- tetragonal LiYF4 (#88): r²SCAN+rVV10 hole mass in the heaviest direction 14.02 mₑ, holes' distance to the next band at their edge 0.00 eV, electrons' least distance to the next band, among the states near their edge 0.02 eV, holes' least distance to the next band, among the states near their edge 0.00 eV, distance from the electrons' edge to the other spin's 0.00 eV, distance from the holes' edge to the other spin's 0.00 eV
- Cs2Mg2W3O12 (P213): r2SCAN meta-GGA net moment 0.00 μB/atom
- tetragonal GdRuSi (#129): r2SCAN meta-GGA density 8.08 g/cm³, energy above competing phases -43 meV/atom, cohesive energy 5.85 eV/atom, states at Fermi level 0.50 per eV per atom
- cubic Hg3S2F2 (#199): r2SCAN meta-GGA volume 19.6 Å³/atom; vs expt.: volume = 19.26 Å³/atom (diffraction)
- orthorhombic LiAlSiO4(110) surface (#74): r2SCAN meta-GGA (remark: may be polar) surface energy 1.61 J/m2
- Ga in Si(001) under +3.5% strain exposed to Sb at Δμ_Sb = −0.385 eV: r2SCAN meta-GGA surface energy 0.663 J/m², clearing potential -1.15 eV, distance to a phase boundary 0.69 eV, segregation energy -0.509 eV
- tetragonal DyNiOsSi2 (#129): r2SCAN meta-GGA (remark: 4f moments left out) net moment 0.00 μB/atom
- hexagonal MgIr3B4 (#176): r2SCAN meta-GGA net moment 0.00 μB/atom